Q: What does MACE-MPA-0 (machine-learned potential) give for eta-AuSn4 (Ccce, no. 68)?
A: The average volume per atom is 26.2 Å^3/atom.
Experiment gives AuSn4 (Aea2) a volume of 24.84 Å³/atom (diffraction).

Task: estimate the DFT-PBEsol result for LaRhAs (I41md) (+1.5% uniaxial strain along [110]).
Answer: average volume per atom 21.5 Å^3/atom
Measurements on unstrained LaRhAs (I41md) find a volume of 21.84 Å³/atom (diffraction).

Q: What does DFT-PBEsol give for Mo5RuAl2 (P-4m2) (+0.8% biaxial strain in the (110) plane)?
A: The average volume per atom is 14.8 Å^3/atom.

Q: What does GFN1-xTB (tight binding) give for W3MoSe8 (Pmm2, no. 25) (under uniaxial strain of +1.6% in the [100] direction)?
A: The average volume per atom is 19.3 Å^3/atom.

Q: What does DFT-PBEsol give for InBi (Pmmn, no. 59) (biaxially strained by -3% in the (001) plane) (remark: without LO-TO splitting)?
A: The top zone-centre optical mode is 119 1/cm.

Task: estimate the PET-OMat-S (machine-learned potential) result for NbMoCo6 (P-6m2).
Answer: Voigt–Reuss–Hill shear modulus 113.8 GPa, VRH-averaged elastic modulus E 291.7 GPa, elastic stiffness coefficient c11 388.5 GPa, elastic stiffness coefficient c12 169.8 GPa, elastic stiffness coefficient c13 119.1 GPa and elastic stiffness coefficient c33 416.5 GPa

Task: estimate the DFT-PBE result for Pb3SnTe4 (P4/mmm, no. 123) (biaxially strained by +1.2% in the (001) plane).
Answer: harmonic average of the effective mass of holes over crystal directions 0.101 m_e, total energy per atom referenced to zero strain 3.381 meV atom⁻¹ and average in-plane stress (tensile positive) 1.263 GPa

Task: estimate the Buckingham (force field) result for TiO2 (P3_221, no. 154).
Answer: min. optical phonon freq. at Γ (imag. as negative) 55.50 1/cm

Q: What does DFT-PBE give for HfZrTi2O8 (Pm)?
A: The calculated band-gap energy is 2.15 eV.

Q: What does DFT-PBE give for MnSnTa2O8 (C2/m)?
A: The largest single-site spin moment (m_max) is 4.826 μB.

Task: estimate the DFT-PBE result for ζ′-Ag2Ga (biaxially strained by +1% in the (0001) plane) (remark: doubtful).
Answer: electronic density of states near the Fermi level (within about 0.2 eV) 0.299 states/eV per atom

Q: What does DFT-HSE06 give for ScAlO3 (R32, no. 155) (biaxially strained by +1.5% in the (11-20) plane)?
A: The calculated band-gap energy is 6.32 eV.

Q: What does DFT (LDA) give for MoTi2NbN4 (P2/m)?
A: The electronic density of states near the Fermi level (within about 0.2 eV) is 0.460 states/eV per atom.

Q: What does DFT (LDA) give for Sn3SiC4 (P-43m, no. 215) (biaxially strained by -0.8% in the (001) plane)?
A: The calculated band-gap energy is 1.67 eV.

Q: What does EAM (force field) give for WMo (Cmmm, no. 65) (biaxially strained by -1% in the (001) plane)?
A: The total energy per atom referenced to zero strain is 5.180 meV atom⁻¹ and the average in-plane stress (tensile positive) is -5.364 GPa.

Task: estimate the SCAN result for Pt3Hg (Pm-3m, no. 221) (biaxially strained by -0.8% in the (111) plane).
Answer: calculated band-gap energy 0.00 eV

Q: What does r2SCAN+D3(BJ) give for trigonal Se (under uniaxial strain of -2.25% in the [11-20] direction)?
A: The total energy per atom referenced to zero strain is 0.589 meV atom⁻¹ and the tension-positive uniaxial stress is -0.279 GPa.

Task: estimate the DFT-PBEsol result for CuTlSSe (Pmm2, no. 25).
Answer: formation energy -0.22 eV/atom

Task: estimate the DFT-PBEsol result for NaLiS2 (P6_3/mmc, no. 194).
Answer: average volume per atom 19.1 Å^3/atom

Q: What does PET-OMat-S (machine-learned potential) give for NaCl-type InTe (under uniaxial strain of -2% in the [001] direction) (remark: without LO-TO splitting)?
A: The top zone-centre optical mode is 93 1/cm.

Task: estimate the PET-OMAD-S (machine-learned potential) result for CdPbSTe (R3m) (remark: without LO-TO splitting).
Answer: top zone-centre optical mode 177 1/cm

Q: What does DFT-PBEsol give for RuCoNiSi6 (P3m1)?
A: The average volume per atom is 13.4 Å^3/atom.

Q: What does DFT-PBE give for Ag5InSn2 (Pmm2, no. 25) (4 GPa)?
A: The electronic density of states near the Fermi level (within about 0.2 eV) is 0.274 states/eV per atom.

Task: estimate the DFT-PBE result for Zn2Cd2SeTe3 (R3m, no. 160).
Answer: θ_D from the mean sound velocity 190.1 K